DFT results

We ran MACE-MPA-0 (machine-learned potential) on FeMn6Pd (Pmm2, No. 25) (remark: without LO-TO splitting) and found that its highest phonon wavenumber at q = 0 (without LO–TO splitting) is 265 1/cm. We ran r2SCAN meta-GGA on Al5Pt3 (Cmmm, No. 65) and found that its ΔE_f is -0.80 eV atom⁻¹. We ran DFT (PBEsol) on CsO4Rb2Re (I-4, No. 82) and found that its elastic tensor component C44 is 12.08 GPa, its ν_H is 0.320, its longitudinal wave velocity of the polycrystalline aggregate is 2.928 km/s, its shear sound speed (polycrystalline) is 1.508 km/s and its Debye temperature derived from elastic moduli is 180.2 K. When ZnZrO3 (zinc zirconate) (R3c, No. 161) is calculated with PET-OMat-S (machine-learned potential), the lowest q = 0 optical phonon frequency ν_opt (minus sign if imaginary) is 57.51 1/cm. When Au4Li3 (Immm, No. 71) is calculated with r2SCAN meta-GGA, the atomic volume is 15.5 A^3/atom. When TiN2 (titanium dinitride) (Pnnm, No. 58) is calculated with RPA@r²SCAN, the ΔE_f is -0.55 eV atom⁻¹. When N4Ti5 (I4/m, No. 87) is calculated with DFT-LDA, the electronic density of states near the Fermi level (within about 0.2 eV) is 0.551 states/eV per atom. We ran SCAN0 on HfMn2O9Pb3 (P-3m1, No. 164) and found that its theoretical band gap E_g is 3.46 eV. When CuIrO4 (Cmmm, No. 65) is calculated with HSE06 hybrid DFT (remark: doubtful: the run may have ended in a false, metastable or unconverged electronic or spin state), the magnetic moment is 0.18 μB per atom. When PbHg4S3Se2 (I4mm) is calculated with PET-OMAD-S (machine-learned potential), the ΔE_f is -0.14 eV atom⁻¹. We ran MACE-MPA-0 (machine-learned potential) on Co5Fe5NiPt (Imm2, No. 44) and found that its B_0 is 200 GPa. We ran DFT-LDA on Ti4CuAl (P4/mmm) and found that its electronic density of states near the Fermi level (within about 0.2 eV) is 0.918 states/eV per atom. When IrPtRu4W2 (C2, No. 5) (C2 order) is calculated with HISS, the electronic density of states near the Fermi level (within about 0.4 eV) is 0.264 states/eV per atom. When Sn4SSeTe2 (Cmmm) (at 4 GPa) is calculated with DFT (PBEsol), the atomic volume is 26.3 A^3/atom. When AlAs4Ga5P2 (Pmm2, No. 25) is calculated with HSE06@PBE, the theoretical direct band gap is 1.916 eV. When MnPSr (P4/nmm, No. 129) (at 1.5 GPa) is calculated with r2SCAN meta-GGA (remark: doubtful), the atomic volume is 21.8 A^3/atom. We ran r2SCAN meta-GGA on CaIn7MgSr (P-4m2, No. 115) and found that its ΔE_f is -0.37 eV atom⁻¹. We ran DFT (PBEsol) on FeZn4Zr5 (P4/mmm, No. 123) (remark: without LO-TO splitting) and found that its highest phonon wavenumber at q = 0 (without LO–TO splitting) is 228 1/cm. We ran r2SCAN meta-GGA on As4Bi5S (Immm, No. 71) and found that its D_calc is 8.554 g/cc, its average distance from each atom to its closest neighbor is 2.945 Å, its a is 4.290 Å, its lattice parameter b is 6.000 Å, its cell parameter along the c axis is 20.77 Å and its average of the 6 shortest interatomic distances from the S site is 3.019 Å. We ran r2SCAN meta-GGA on GaO2SSb (P4mm, No. 99) and found that its reciprocal of the direction-averaged inverse hole effective mass is 0.619 m0. When GaSr4Zn3 (Pmm2, No. 25) is calculated with DFT (PBEsol), the Debye temperature derived from elastic moduli is 180.4 K. We ran PBEsol+SOC on AlCuFe (P4/nmm, No. 129) (spins up-up-down-down) and found that its theoretical band gap E_g is 0.00 eV. We ran DFT (PBEsol) on MgTe2Ti (P6_3/mmc, No. 194) and found that its lowest q = 0 optical phonon frequency ν_opt (minus sign if imaginary) is 56.20 1/cm. When Sb2O3 (diantimony trioxide) (Pccn, No. 56) (-0.75% uniaxial strain along [001]) is calculated with DFT (PBEsol), the atomic volume is 16.1 A^3/atom. Experiment gives unstrained Sb2O3 (Pccn) a volume of 16.56 Å³/atom (diffraction).